- ZrSSe, ultrathin sheet: hybrid DFT (HSE06) (remark: doubtful) VBM depth below vacuum 6.22 eV
- Ga2AlAsSb2, (010) film, about 9 Å thick ({100} on the underlying tetragonal axes): TPSS VBM depth below vacuum 4.68 eV
- cubic SnOS [P213], (001) facet, 8.6 Å film: DFT (LDA) VBM depth below vacuum 6.13 eV
- PtSnSe2S2, ultrathin sheet: DFT (LDA) VBM depth below vacuum 6.14 eV
- monoclinic ordered GeS0.5Se0.5 [P21/m], ultrathin sheet, 2 layers: PW91 VBM depth below vacuum 4.70 eV [lab value: GeS0.5Se0.5 (alloy, Pnma): ionisation energy 5.6 eV (XPS)]
- KNaSe [F-43m], (110) surface, 5.2 Å film: HSE06@PBE VBM depth below vacuum 4.32 eV
- orthorhombic Ge2N2O [Imm2], (110) facet, 11.8 Å film: DFT (PBE) VBM depth below vacuum 6.82 eV
- α-quartz silica, (0001) facet, 10.9 Å film: HSE06@PBE VBM depth below vacuum 9.72 eV [lab value: SiO2 (amorphous): ionisation energy 9.4 eV]